crystal & symmetry & system & experimental value & method & remark & result \\
\hline
ordered Sc$_{0.5}$In$_{0.5}$N & R$\bar{3}$m & - & - & DFT-LDA & - & crystal density 6.724 g/cm^3; mean nearest-neighbour distance 2.246 angstrom; unit-cell edge length a 3.227 angstrom; c-axis length 15.43 angstrom; average distance from the In site to its 6 nearest neighbors 2.302 angstrom \\
MgPbSSe & R3m & - & - & PET-OMAD-S (machine-learned potential) & without LO-TO splitting & top zone-centre optical mode 231 cm-1 \\
Zr$_{3}$VC$_{4}$ & Pm$\bar{3}$m & -1% biaxial strain in the (110) plane & - & WC & - & DOS within ~0.2 eV of E$_{F}$ 0.345 states/eV per atom \\
Ge2In2STe4 & Cm & at 4 GPa & - & DFT-LDA & - & DOS within ~0.2 eV of E$_{F}$ 0.325 states/eV per atom \\
demicheleite-(I) (BiSI) & Pnma & - & BiSI (Pnma): highest zone-centre phonon = 284 cm⁻¹ (film, Raman) & PBE+D3(BJ) & without LO-TO splitting & top zone-centre optical mode 281 cm-1 \\
MgCdZn$_{2}$Se$_{4}$ & Cm & - & - & PBE+D3(BJ) & - & hole conductivity effective mass (directional harmonic mean) 0.292 m₀ \\
TlGaBi$_{2}$ & P4/mmm & +2% biaxial strain in the (001) plane & - & r²SCAN & - & calculated band-gap energy 0.00 eV \\
SnGe$_{2}$SiO$_{8}$ & C2/m & +1% biaxial strain in the (001) plane & - & r²SCAN & - & m$_{e}$* 0.27 m₀ \\
Hf$_{2}$ZrSe$_{6}$ & P$\bar{3}$m1 & -2% biaxial strain in the (0001) plane & - & PBE+D3(BJ) & - & total energy per atom referenced to zero strain 8.668 meV atom⁻¹; mean in-plane stress (negative in compression) -2.735 GPa \\
Mg3ZnO4 & Pmmm & +3.38% shear strain between [001] and [100] & - & PBE+D3(BJ) & - & calculated band-gap energy 2.81 eV \\
B2Te3 & R-3c & - & - & rev-vdW-DF2 & - & lowest zone-center optical phonon frequency (negative if imaginary) 27.01 cm-1 \\
niobium phosphide & P6$_{3}$/mmc & - & - & GGA-PBE & - & Debye temperature (elastic) 419.0 K \\
ilmenite-type lithium tantalate & R$\bar{3}$ & - & - & GLLB-SC & - & hole conductivity effective mass (directional harmonic mean) 2.129 m₀ \\
Mg$_{2}$ZnO$_{3}$ & P3m1 & -0.8% biaxial strain in the (0001) plane & - & r²SCAN & - & average volume per atom 11.7 Å³/atom \\
InGa$_{2}$Al$_{3}$N$_{6}$ & P3m1 & - & - & GGA-PBE & doubtful & ⟨ε$_{∞}$⟩ 5.600; long-wavelength index of refraction (isotropic average) 2.366 \\
tungsten phosphide & P6$_{3}$mc & - & WP (MnP type, Pnma): density = 12.06 g/cm³ (direct density measurement) & r²SCAN & - & crystal density 10.89 g/cm^3; mean nearest-neighbour distance 2.381 angstrom; unit-cell edge length a 3.059 angstrom; c-axis length 8.083 angstrom; average distance from the P site to its 4 nearest neighbors 2.397 angstrom \\
RbScO$_{2}$ & P6$_{3}$/mmc & -4.5% biaxial strain in the (0001) plane, other dimensions held & - & HSEsol & - & calculated min. direct gap 5.575 eV \\
Zn$_{4}$ZrP$_{2}$Sb$_{2}$ & P4/mmm & - & - & MACE-MPA-0 (machine-learned potential) & - & average volume per atom 22.3 Å³/atom \\
Y166 & P6/mmm & +2.4% uniaxial strain along [0001], other dimensions held & - & GGA-PBE & - & calculated band-gap energy 0.00 eV \\
ordered Al$_{0.75}$Ga$_{0.25}$As & R3m & - & - & GGA-PBE & - & m$_{e}$* 0.08 m₀ \\
hcp yttrium & P6$_{3}$/mmc & at 3 GPa & Y (P63/mmc) at ambient pressure: volume = 33.79 Å³/atom (diffraction) & PET-MAD-S 1.6 (machine-learned potential) & - & average volume per atom 31.1 Å³/atom \\
Sr$_{2}$GaAl$_{2}$Ge & Pmm2 & +0.75% biaxial strain in the (100) plane & - & GGA-PBEsol & - & DOS within ~0.2 eV of E$_{F}$ 0.357 states/eV per atom; total energy per atom referenced to zero strain 0.718 meV atom⁻¹; mean in-plane stress (negative in compression) 0.737 GPa \\
NbAlN$_{2}$ & P$\bar{3}$m1 & +2.4% biaxial strain in the (0001) plane & - & DFT-LDA & - & DOS within ~0.2 eV of E$_{F}$ 0.286 states/eV per atom; average Fermi velocity 4.404 10⁵ m/s; total energy per atom referenced to zero strain 21.35 meV atom⁻¹; mean in-plane stress (negative in compression) 14.63 GPa \\
ordered Sn$_{0.2}$Si$_{0.8}$C & P3m1 & +0.5% biaxial strain in the (11-20) plane & - & B3LYP & - & calculated band-gap energy 2.09 eV \\
rubidium bromide & Pm$\bar{3}$m & +2.25% shear strain between [001] and [110] & - & MACE-MPA-0 (machine-learned potential) & - & total energy per atom referenced to zero strain 0.340 meV atom⁻¹; shearing stress (τ) 0.133 GPa \\
rock-salt BaSe & Fm-3m & - & band gap = 3.7 eV & GW (G0W0 from PBE) & - & calculated band-gap energy 3.14 eV \\
Li2CdSn & Fm-3m & - & - & revPBE & - & DOS within ~0.2 eV of E$_{F}$ 0.354 states/eV per atom; average Fermi velocity 9.203 10⁵ m/s \\
Cr3CN2 & Immm & - & - & GGA-PBEsol & - & DOS within ~0.2 eV of E$_{F}$ 0.799 states/eV per atom; degree of spin polarisation around E$_{F}$ 35.20 %; largest local magnetic moment (spin contribution) 1.504 μB \\
VTiCN & P4/mmm & - & - & r²SCAN & - & DOS within ~0.2 eV of E$_{F}$ 0.515 states/eV per atom; average Fermi velocity 5.093 10⁵ m/s \\
Pb$_{3}$ZnS$_{4}$ & R$\bar{3}$m & - & - & r2SCAN+SOC & - & average volume per atom 23.6 Å³/atom \\
RuPd & Pm-3m & - & - & SevenNet-0 (machine-learned potential) & - & formation enthalpy 0.47 eV atom⁻¹ \\
α-stannous oxide & - & +1.6% biaxial strain in the (001) plane & - & DFT-LDA & - & total energy per atom referenced to zero strain 4.868 meV atom⁻¹; mean in-plane stress (negative in compression) 2.907 GPa \\